Calculated properties

PBE run on rock-salt MgO finished: cell volume per atom = 10 A^3/atom [observed: volume = 9.35 Å³/atom (300 K, diffraction)]
rev-vdW-DF2 run on W3MoSe5Te3 (P3m1) finished: cell volume per atom = 22 A^3/atom
Stillinger-Weber (force field) run on ordered Cd0.5Zn0.5S0.25Se0.75 (Pm) finished: cell volume per atom = 24 A^3/atom
PET-OMat-S (machine-learned potential) run on wurtzite InN, +1.5% biaxial strain in the (10-10) plane finished: cell volume per atom = 16 A^3/atom [observed: unstrained InN (P63mc): volume = 15.39 Å³/atom (diffraction)]
GFN1-xTB (tight binding) run on InGa2N3 (indium gallium nitride) (Cmc2_1) finished: cell volume per atom = 14 A^3/atom
PBE+D3(BJ) run on Bi4O3S3 (C2) finished: cell volume per atom = 21 A^3/atom
MACE-MPA-0 (machine-learned potential) run on VAlO3 (vanadium aluminum oxide) (R32), +1% biaxial strain in the (0001) plane finished: cell volume per atom = 10 A^3/atom
r2SCAN run on ordered AlAs0.5Sb0.5 (P3m1) finished: cell volume per atom = 26 A^3/atom
LDA run on ordered ZnS0.6Te0.4 (R3m), -1% uniaxial strain along [11-20] finished: cell volume per atom = 22 A^3/atom
PBE run on BMg6NZn2 (P4/mmm) finished: cell volume per atom = 17 A^3/atom
PBE+U run on Cs6Mn2O5 (cesium manganese oxide) (P4_2/mnm) finished: cell volume per atom = 28 A^3/atom
PBE run on ordered Si0.5Sn0.5 (P2/c) finished: cell volume per atom = 22 A^3/atom
r2SCAN run on GaAlP2 (P3m1), -1% uniaxial strain along [1-100] finished: cell volume per atom = 20 A^3/atom
PET-OMAD-S (machine-learned potential) run on ordered In0.75Al0.25P0.75As0.25 (Cm) finished: cell volume per atom = 25 A^3/atom
PET-OMAD-S (machine-learned potential) run on YScIn2N4 (P4/mmm) finished: cell volume per atom = 13 A^3/atom
PBE run on COV2 (P-6m2) finished: cell volume per atom = 9 A^3/atom
PBE run on Sr2TiMoTe6 (strontium titanium molybdenum telluride) (P-3m1) finished: cell volume per atom = 31 A^3/atom
PBE run on PbIn2O4 (lead indium oxide) (Cc) finished: cell volume per atom = 20 A^3/atom
CHGNet 0.3.0 (machine-learned potential) run on As2O7Zn2 (C2/m), -1% uniaxial strain along [010] finished: cell volume per atom = 12 A^3/atom [observed: unstrained As2O7Zn2 (C2/c): volume = 12.13 Å³/atom (240 K, diffraction)]
MACE-MPA-0 (machine-learned potential) run on Nb-Mn-Co-Al compound NbMnCoAl (F-43m), -0.5% biaxial strain in the (001) plane finished: cell volume per atom = 13 A^3/atom
r2SCAN run on CGeLi4O6 (C2), at 12 GPa finished: cell volume per atom = 9 A^3/atom
PW91 run on rock-salt ScN (Fm-3m), +1.2% biaxial strain in the (001) plane finished: cell volume per atom = 12 A^3/atom [observed: unstrained ScN (Fm-3m): volume = 10.94 Å³/atom (diffraction)]
PBEsol run on Ba3Al2TiO8 (barium aluminum titanium oxide) (Cm) finished: cell volume per atom = 15 A^3/atom
PBE run on tetragonal O3W (P4/nmm) finished: cell volume per atom = 14 A^3/atom [observed: volume = 13.83 Å³/atom (diffraction)]
LDA run on LiSbSe2 (Cm), +3% biaxial strain in the (001) plane finished: cell volume per atom = 23 A^3/atom
r2SCAN run on ZnSnO3 (zinc tin oxide) (R32), at 5 GPa finished: cell volume per atom = 11 A^3/atom
PET-OMAD-S+D3(BJ) (machine-learned potential) run on PbZn4Te5 (lead zinc telluride) (R3m) finished: cell volume per atom = 30 A^3/atom
PET-OMat-S (machine-learned potential) run on ordered Ge0.75Si0.25 (R3m) finished: cell volume per atom = 23 A^3/atom
PBEsol run on Mg-Li-Bi compound MgLiBi (P4/nmm) finished: cell volume per atom = 23 A^3/atom
PBE run on Fe2Ni (Fmmm) finished: cell volume per atom = 11 A^3/atom
r2SCAN run on GeSi5 (Pmma), at 3 GPa finished: cell volume per atom = 20 A^3/atom
MACE-MPA-0 (machine-learned potential) run on Sr2TiNbO6 (P4/mmm), +0.8% uniaxial strain along [001] finished: cell volume per atom = 13 A^3/atom